- Pt (Fm-3m): r2SCAN speed of sound (longitudinal, polycrystalline) 4.038 km s⁻¹, aggregate shear-wave velocity VS 1.576 km s⁻¹, θD^el 214.2 K; vs experiment: longitudinal speed of sound 4.08 km/s (polycrystal), transverse speed of sound 1.67 km/s (298 K), Debye temperature 234 K (0 K)
- Ag2AlGaTe4 (I-4): PBEsol speed of sound (longitudinal, polycrystalline) 3.582 km s⁻¹, aggregate shear-wave velocity VS 1.766 km s⁻¹, θD^el 190.2 K
- In5GaAs2P4 (P1): PET-OMAD-S (machine-learned potential) speed of sound (longitudinal, polycrystalline) 4.500 km s⁻¹, aggregate shear-wave velocity VS 2.429 km s⁻¹, θD^el 274.8 K
- Zn2CdHgS4 (P-42m): PBEsol speed of sound (longitudinal, polycrystalline) 4.222 km s⁻¹, aggregate shear-wave velocity VS 1.960 km s⁻¹, θD^el 233.7 K